vdW-DF-cx gives Co_Cu (12-fold site) in Cu2Sb (P4/nmm) (under -1.5% of biaxial strain in the (001) plane, 1 in 16) (remark: doubtful) a total spin magnetic moment of the cell of 0.619 μ_B and a maximum local spin moment of 0.524 μ_B. HSE06@PBE gives the CaZrS3(010) surface (Pnma) (5.5 Å film) an ionization potential of 6.71 eV. r²SCAN+rVV10 gives a neutral H interstitial in rucklidgeite (PbBi2Te4) (R-3m) (28-atom cell, from the pure elements) (remark: doubtful: it includes the strain energy of another functional's geometry) a formation enthalpy of 1.25 eV. LDA predicts that V_Se^{0} (site 1 of 3) in Hf2ZrSe6 (P-3m1) (36-atom cell) (remark: doubtful: the moment doesn't fit the electron count, so bands are partly filled on this k-mesh) has a total spin magnetic moment of the cell of 1.203 μ_B and a maximum local spin moment of 0.103 μ_B. PBE gives the (010) surface of NbWSi4 (P21/m) (6.9 Å film) a work function φ of 4.30 eV. HSE06@PBE predicts that the (11-20) surface of AlBN2 (P3m1) (10.0 Å film) has a calculated band-gap energy of 3.74 eV. HSE06@PBE gives a two-dimensional structure of 2H epsilon-GaSe (4 layers) an ionization potential of 5.56 eV. As measured, GaSe (P-6m2) has an ionisation energy of 5.4 eV (ultraviolet photoemission in ultrahigh vacuum). HSE06+D3(BJ) gives B1 GdN a maximum local spin moment of 6.874 μ_B. Experimentally, GdN (Fm-3m) has an ordered moment of 7 μB (film, 79.4 nm, for Gd, SQUID saturation magnetisation). PBE gives TiCrN2 (P4/mmm) a net magnetization of 0.62 Bohr magnetons per atom. PBE predicts that the rhombohedral Bi(10-11) surface (R-3m) (15.1 Å film) has a mean nearest-neighbour (NN) spacing of 3.123 Å, a slab thickness between the outermost nuclei of 13.34 Å and a shortest interatomic distance of 3.123 Å. SevenNet-0+D3(BJ) (machine-learned potential) gives Fe_Mo in ordered W0.5Mo0.5S2 (P-6m2) (1 in 4) a substitutional energy of 2.53 eV. PBE+D3(BJ) gives V_Ge^{0} in ordered Ge0.5SiSn0.5C (P3m1) (24-atom cell, from the pure elements) (remark: doubtful: it includes the strain energy of another functional's geometry) a formation enthalpy of 0.56 eV.